DFT results

GGA-PBEsol predicts that SrPd2Pb2 in P4/nmm (remark: without LO-TO splitting) has a highest-frequency Γ mode without LO–TO splitting of 164 cm⁻¹.

r²SCAN gives C6H7N3O3 in P2_1/c (biaxial ε_∥ = +1.6%, (001) plane) a hole effective mass (harmonic mean over directions) of 5.450 m_0.

HSE06 gives LiZnBN2 in I-4m2 a ρ_calc of 3.050 g/cc, a mean distance to the closest neighbouring atom of 1.620 Å, an a of 3.666 Å, a cell length c of 9.003 Å and a mean distance d_avg of the 4 nearest atoms from the Zn site of 2.050 Å.

GGA-PBEsol gives ilmenite-type zinc metastannate a ΔH_f of -1.61 eV atom⁻¹.

Experimentally, unstrained Cu2As2O7 (C2/c) has a volume of 12.40 Å³/atom (293 K, diffraction). r²SCAN gives copper pyroarsenate in C2/m (uniaxial strain ∥ [001]: -1.6%) a volume of 12.3 Å³/atom.

PBEsol+D3(BJ) predicts that C22H8S6 in P-1 (external pressure of 1 GPa) (remark: doubtful) has an electron band mass of 7.07 m_0.

r²SCAN predicts that WTeO6 in Cmmm (biaxial ε_∥ = -1.6%, (100) plane) has a volume of 14.2 Å³/atom.

r²SCAN gives PtPd3P in C2/m (biaxial ε_∥ = -1%, (001) plane) an a of 7.728 Å, a unit-cell parameter b of 7.790 Å, a cell length c of 5.339 Å, a ρ_calc of 12.09 g/cc, a mean distance to the closest neighbouring atom of 2.380 Å and a shortest Pt nearest-neighbour distance of 2.381 Å.